First-principles data

| compound | symmetry | system | experimental value | theory | remark | volume [Å³ per atom] |
|---|---|---|---|---|---|---|
| wurtzite SiGe | #186 | ε_[1-100] = -1.5%, uniaxial | - | PET-MAD-S 1.6 (machine-learned potential) | - | 21 |
| WReS4 | #11 | P = 2 GPa | - | r²SCAN+D3(BJ) | - | 18 |
| rhombohedral Bi2Se3 | #166 | - | volume = 28.38 Å³/atom (diffraction) | PBE+D3(BJ) | - | 28 |
| Ge2Si3 | #12 | -1.2% (001) biaxial strain | - | Tersoff (force field) | - | 21 |
| B2 CuZn | - | - | volume = 12.77 Å³/atom (diffraction) | LDA | - | 12 |
| Ag4Cu5Sn2Sb | #8 | - | - | PET-MAD-S 1.6 (machine-learned potential) | doubtful: it relaxed to a cell whose proportions differ from the given one's by over 8% | 16 |
| ZnTe | #160 | - | ZnTe (F-43m): volume = 28.08 Å³/atom (diffraction) | LDA | - | 27 |
| Sn2Ge5Si | #6 | ε_[100] = +4.5%, uniaxial | - | GGA-PBE | - | 27 |
| Co2Ni2GeSi3 | Pm | -4.5% biaxial strain in the (100) plane | - | MACE-MPA-0 (machine-learned potential) | - | 12 |
| Cd2ZnTe3 | P3m1 | P3m1 order with 33% unlike pairs | - | bond-order (force field) | - | 32 |
| Cu3AsS4 | Pmn21 | +1% biaxial strain in the (001) plane | unstrained Cu3AsS4 (Pmn21): volume = 18.46 Å³/atom (diffraction) | PET-OMat-S (machine-learned potential) | - | 19 |
| Ga5AlPSb5 | #8 | - | - | GGA-PBE | - | 28 |
| TiVO4 | Pmc21 | - | - | PET-OMat-S (machine-learned potential) | - | 17 |
| zuktamrurite (FeP2) | - | - | - | PET-OMat-S (machine-learned potential) | - | 13 |
| MoSi | #198 | +2.4% (110) biaxial strain | - | SevenNet-0 (machine-learned potential) | - | 15 |
| cubic ZrN | - | - | volume = 11.99 Å³/atom (diffraction) | GGA-PBE | - | 12 |